First-principles data

Within PET-OMAD-S (machine-learned potential), B1 NbC (uniaxially strained by +2.4% along [110]) is found to have a ΔE vs. the undeformed cell of 5.753 meV/atom and an applied uniaxial stress (σ > 0 for tension) of 7.229 GPa.
Within DFT-PBEsol, rock salt LaSe is found to have an electron-phonon coupling constant λ of 0.370 and an electronic mean free path ℓ at room temperature of 6.863 nm. Experiment gives LaSe (Fm-3m) an electron–phonon coupling constant of 0.42 (by McMillan's formula, quoted in Table S2 with specific-heat data).
2H-Si was studied in DFT-PBEsol, where its Debye temperature from elastic wave velocities equals 620.1 K. Experimentally, Si (phase not stated) has a Debye temperature of 645 K (low temperature limit).
LiScS$_{2}$ (R$\bar{3}$m) (pressurized to 2 GPa) was studied in DFT-PBEsol, where its hole effective mass (harmonic mean over directions) equals 0.486 m_0.
B1 TiC (-1.5% strain along [111], no Poisson relaxation) was studied in DFT-PBEsol, where its phonon contribution to the basal-plane electrical resistivity at room temperature equals 11.68 uOhm cm, its c-axis resistivity due to electron-phonon scattering at room temperature equals 10.66 uOhm cm, its electron-phonon coupling constant λ equals 0.184 and its electronic mean free path ℓ at room temperature equals 24.11 nm. When unstrained TiC (Fm-3m) is measured, the resistivity is 60 μΩ cm (298 K) and the resistivity is 52 μΩ cm.
Within DFT (LDA), Al$_{2}$NP (P$\bar{4}$m2) is found to have an elastic constant C$_{33}$ of 169.2 GPa, an elastic constant C$_{44}$ of 87.65 GPa, a Voigt-Reuss-Hill Poisson ratio ν$_{VRH}$ of 0.292, a Vickers hardness H$_{V}$ from an empirical formula of 9.480 GPa, a longitudinal sound speed in the polycrystalline material of 8.673 km/s and a transverse acoustic velocity v$_{T}$ in polycrystalline form of 4.699 km/s.
Li$_{2}$CAs$_{2}$ (I4/mmm) was studied in DFT (LDA) (remark: doubtful), where its hole effective mass (harmonic mean over directions) equals 0.198 m_0.
B2 RuAl (Pm-3m) (-0.75% biaxial strain in the (111) plane) was studied in PET-OMat-S (machine-learned potential), where its ΔE vs. the undeformed cell equals 1.915 meV/atom and its avg. in-plane stress (+ = tension) equals -3.071 GPa.
Within DFT-PBEsol, Al$_{3}$PSb$_{2}$ (Imm2) is found to have a mean atomic volume of 26 Å³ per atom.
Within DFT (r2SCAN), D022 NbAl$_{3}$ (pressurized to 15 GPa) (remark: doubtful) is found to have a DOS within ~0.2 eV of E$_{F}$ of 0.101 states/eV per atom.
zinc blende GaP (pressurized to 1.5 GPa) was studied in DFT-PBE, where its calculated minimum direct energy gap equals 2.025 eV. In the lab, GaP (F-43m) at ambient pressure shows a smallest direct gap of 2.88 eV.
Within DFT-PBEsol, CsCl-type LaZn (Pm$\bar{3}$m) is found to have a DOS within ~0.2 eV of E$_{F}$ of 1.015 states/eV per atom, an avg. Fermi velocity v$_{F}$ of 4.260 10⁵ m/s, an unscreened plasma energy averaged over polarisation directions of 5.100 eV and a mean ρ$_{0}$ × λ over crystal directions of 10.59 10⁻¹⁶ Ω m².
Within PET-OMat-S (machine-learned potential), ordered Ga$_{0.25}$Al$_{0.75}$P$_{0.5}$As$_{0.5}$ (P$\bar{4}$m2) is found to have a directionally averaged lattice thermal conductivity κ$_{L}$ at room temperature of 41.01 W/(m·K), a κ$_{ph}$(300 K) perpendicular to the c axis of 44.70 W/(m·K), a c-axis component of the lattice thermal conductivity tensor at room temperature of 33.63 W/(m·K) and a direction-averaged lattice contribution to the thermal conductivity at room temperature with every element isotopically pure of 41.64 W/(m·K).
Ge$_{2}$SiC (P$\bar{4}$m2) (+3% isotropic strain within the (001) plane) was studied in GFN1-xTB (tight binding), where its DOS within ~0.2 eV of E$_{F}$ equals 0.084 states/eV per atom, its ΔE vs. the undeformed cell equals 14.88 meV/atom and its avg. in-plane stress (+ = tension) equals 4.307 GPa.
Within hybrid DFT (HSE06), Nb$_{4}$FeRu$_{3}$Sb$_{4}$ (P$\bar{4}$3m) is found to have a calculated VBM–CBM gap of 0.9 eV.
Within DFT-PBEsol, Ti$_{2}$MoAl$_{5}$ (P4/mmm) is found to have a lowest zone-center optical phonon frequency (negative if imaginary) of 140.3 cm-1, a phonon contribution to the basal-plane electrical resistivity at room temperature of 35.79 uOhm cm, a c-axis resistivity due to electron-phonon scattering at room temperature of 72.51 uOhm cm and an electronic mean free path ℓ at room temperature of 4.496 nm.
Within DFT (r2SCAN), AgInTe$_{2}$ (I$\bar{4}$2d) is found to have a mean atomic volume of 34 Å³ per atom. Experiment gives it a volume of 33.02 Å³/atom (diffraction).
hexagonal WC (P-6m2) was studied in DFT-PBE, where its ρλ along the c-axis equals 28.42 10⁻¹⁶ Ω m².
Ti$_{2}$CuIn (I4/mmm) was studied in DFT-PBEsol, where its in-plane ρλ product equals 5.562 10⁻¹⁶ Ω m² and its ρλ along the c-axis equals 11.78 10⁻¹⁶ Ω m².
α-Mg$_{3}$Sb$_{2}$ (uniaxially strained by -1% along [11$\bar{2}$0]) was studied in DFT-PBEsol (remark: without LO-TO splitting), where its highest-frequency Γ mode without LO–TO splitting equals 247 cm-1.
Within hybrid DFT (HSE06), ordered In$_{0.5}$Ga$_{0.5}$N (P3m1) is found to have a calculated VBM–CBM gap of 1.5 eV. When In0.5Ga0.5N (alloy, wurtzite, P63mc) is measured, the band gap is 1.75 eV (film, 295 K, optical absorption).
Within GLLB-SC, cristobalite-type BPO$_{4}$ (I$\bar{4}$) (+1% isotropic strain within the (100) plane) is found to have a m$_{e}$* of 0.60 m_0.
Within DFT-PBEsol, NiAgIr$_{2}$ (P4/mmm) (remark: doubtful) is found to have an avg. Fermi velocity v$_{F}$ of 3.034 10⁵ m/s.
TiMoC (P3m1) was studied in DFT-PBEsol (remark: without LO-TO splitting), where its highest-frequency Γ mode without LO–TO splitting equals 674 cm-1.